Calculated properties

| formula | space group | case | method | volume per atom [Å3/atom] | experiment |
|---|---|---|---|---|---|
| V₃Nb₂ZrN₆ | P3m1, No. 156 | uniaxially strained by +2% along [0001] | PET-OMAD-S (machine-learned potential) | 9.7 | - |
| hexagonal Li₃Sb | - | - | r²SCAN | 19.7 | volume = 19.88 Å³/atom (diffraction) |
| 1T-TaTe₂ | P3̄m1, No. 164 | - | DFT-LDA | 25.5 | TaTe2 (C2/m): volume = 26.32 Å³/atom (diffraction) |
| Li2O | Fm-3m | -0.8% biaxial strain in the (111) plane | r²SCAN | 8.1 | unstrained Li2O (Fm-3m): volume = 8.23 Å³/atom (diffraction) |
| AlScIn₂N₄ | R3m, No. 160 | +0.5% isotropic strain within the (0001) plane | GGA-PBEsol | 11.3 | - |
| NbWSe4 | P-6m2 | - | rev-vdW-DF2 | 21.2 | - |
| AlSc₃YN₅ | Imm2, No. 44 | +1.2% isotropic strain within the (010) plane | r²SCAN | 11.7 | - |
| ordered Cd₀.₅Zn₀.₅S | P3m1, No. 156 | +2% isotropic strain within the (0001) plane | PET-OMat-S (machine-learned potential) | 23.7 | - |
| ZrHfSr₂O₆ | P4/mbm, No. 127 | - | DFT-LDA | 13.2 | - |
| Co3InN | Pm-3m | -2% uniaxial strain along [111] | GGA-PBE | 11.4 | - |
| SnPb₄Te₅ | C2/m, No. 12 | +1% isotropic strain within the (100) plane | GFN1-xTB (tight binding) | 29.2 | - |
| InPd | R3̄m, No. 166 | - | GGA-PBEsol | 17.7 | - |
| cubic TiSrO₃ | - | uniaxially strained by -1.5% along [001] | GGA-PBEsol | 11.7 | unstrained TiSrO3 (Pm-3m): volume = 11.85 Å³/atom (diffraction) |
| SnPbSeTe | R3m, No. 160 | - | PET-OMat-S (machine-learned potential) | 31.6 | - |
| orthorhombic SiS₂ | - | - | PBE+D3(BJ) | 23.7 | volume = 24.65 Å³/atom (diffraction) |
| InCo₂ZrSc | Cmmm, No. 65 | 7.5 GPa | PET-OMat-S (machine-learned potential) | 16.1 | - |
| Co4Ge7Si | C2 | -1.5% uniaxial strain along [100] | GGA-PBE | 14.3 | - |
| SnTiMg₂O₆ | R3, No. 146 | -1.2% isotropic strain within the (101̄0) plane | rigid-ion Morse (force field) | 10.8 | - |
| ZnSe | Fm-3m | - | DFT-LDA | 18.1 | ZnSe (F-43m): volume = 22.55 Å³/atom (diffraction) |
| LiInO | C2/m, No. 12 | 4 GPa | r²SCAN | 15.3 | - |
| Cu₅Ni₃ | P2/m, No. 10 | - | GGA-PBE | 11.5 | - |
| SnAu₂ | P6₃/mmc, No. 194 | - | GGA-PBEsol | 19.7 | - |
| WTeO₆ | P4/mmm, No. 123 | - | r²SCAN | 13.5 | - |
| NdMn2P2 | C2 | - | GGA-PBE | 16.6 | - |
| Ge2SiN4 | Pm | +2% biaxial strain in the (001) plane | GGA-PBEsol | 12.0 | - |
| β-RuTa | - | - | SevenNet-0 (machine-learned potential) | 16.1 | volume = 16.19 Å³/atom (diffraction) |
| InGaBi₂Se₆ | P6̄m2, No. 187 | - | GGA-PBEsol | 28.1 | - |
| AuLuSSe | R3m | - | GGA-PBE | 24.5 | - |
| FeCoPtNi | Pmm2 | -0.8% uniaxial strain along [010] | EAM (force field) | 11.7 | - |
| CdTaVO6 | P-1 | P-1 order with 33% unlike pairs | PET-MAD-S 1.6+D3(BJ) (machine-learned potential) | 12.5 | - |
| NbZrN₂ | P6̄m2, No. 187 | +1.5% isotropic strain within the (0001) plane | r²SCAN | 11.5 | - |
| MoWS₃Se | P3m1, No. 156 | - | DFT-LDA | 17.7 | - |